monoclinic PbSi2 in C2/m, -1.6% biaxial strain parallel to (001) by PET-OMat-S (machine-learned potential) => volume 25.9 Å³/atom
monoclinic Se in C2/m by r²SCAN (remark: doubtful) => density of states within about 0.2 eV of the Fermi level 0.129 states/eV per atom
trigonal InGaAsSb in P3m1 by r²SCAN (remark: without LO-TO splitting) => highest zone-center phonon frequency 239 cm-1
tetragonal Ti2AgIn in P4mm, ε_[100] = +1%, uniaxial by LDA => volume 17.0 Å³/atom
monoclinic GeSi3 in P2/m by PBE (remark: without LO-TO splitting) => highest zone-center phonon frequency 486 cm-1; vs observed: Si0.75Ge0.25 (diamond-type random alloy, Fd-3m): highest zone-centre phonon = 502 cm⁻¹ (film, 300 K, Raman scattering)
TlGaTe2, two-dimensional crystal by PBEsol => lowest optical phonon at the zone centre (negative if imaginary) 32.58 cm⁻¹
Nb2SSe3 in P-6m2, +1.5% biaxial strain in the (0001) plane, other dimensions held by GFN1-xTB (tight binding) => density of states within about 0.4 eV of the Fermi level 1.057 states/eV per atom, energy relative to the unstrained cell 3.266 meV/atom, mean in-plane stress, positive in tension 1.551 GPa
monoclinic CuInW2O8 in P2, ε_[001] = +1%, uniaxial by PBE (remark: doubtful) => mean electron effective mass 1.94 m_e